| compound | space group | method | mean atomic volume [Å³ per atom] | measured |
|---|---|---|---|---|
| rhombohedral Sb | No. 166 | DFT (LDA) | 30 | volume = 29.96 Å³/atom (4 K, diffraction) |